Crystal	Symmetry	System	Theory	Result	expt.
ScAlO3 perovskite	-	+1.2% biaxial strain in the (001) plane	DFT-PBE	atomic volume 9.7 Å³ per atom	unstrained ScAlO3 (Pnma): volume 9.30 Å³/atom (283 K, diffraction)
KLiH2S2	P-4m2	at 16 GPa	DFT-PBE	theoretical minimum direct band gap 1.814 eV	-
demicheleite-(Cl) (BiSCl)	-	-	HSE06@PBE	theoretical minimum direct band gap 2.515 eV	band gap 1.9 eV (powder)
HfZr3O8	Pmm2	+2% biaxial strain in the (001) plane	PET-MAD-S 1.6 (machine-learned potential)	total energy per atom referenced to zero strain 15.66 meV per atom; mean biaxial stress (tension positive) 10.79 GPa	-
Mg3HgSTe3	Pmm2	-1% uniaxial strain along [100]	DFT-PBEsol	hole conductivity effective mass (directional harmonic mean) 0.309 m0; total energy per atom referenced to zero strain 0.361 meV per atom; stress along the uniaxial loading direction (positive for tension) -0.375 GPa	-
ZrTi7N4	Amm2	-3% uniaxial strain along [001]	DFT-PBE	density of states N(E) averaged over approximately EF ± 0.4 eV 0.530 states/eV per atom; total energy per atom referenced to zero strain 13.60 meV per atom; stress along the uniaxial loading direction (positive for tension) -11.53 GPa	-
Fe4Pd	Fmmm	on the lattice of Fe4Ni	DFT (LDA)	theoretical E_gap 0.00 eV	-
Hf4Zr2NbN7	C2/m	-	DFT (LDA)	density of states N(E) averaged over approximately EF ± 0.4 eV 0.331 states/eV per atom	-
ZnIn4SiN6	Cm	-	optB88-vdW	heat of formation -0.30 eV/atom	-
ScMoGa2	Pmm2	-	SCAN	density of states N(E) averaged over approximately EF ± 0.2 eV 0.596 states/eV per atom; mean Fermi velocity ⟨vF⟩ 3.391 10⁵ m/s	-
CrVS4	P2/m	-4.5% biaxial strain in the (001) plane, other dimensions held	PBE+D3(BJ)	density of states N(E) averaged over approximately EF ± 0.4 eV 0.478 states/eV per atom; largest local spin magnetic moment μ_spin 1.260 μ_B; mean biaxial stress (tension positive) -9.465 GPa	-
Th2Co17	R-3m	-3% uniaxial strain along [11-20]	DFT-PBEsol	atomic volume 12.2 Å³ per atom	-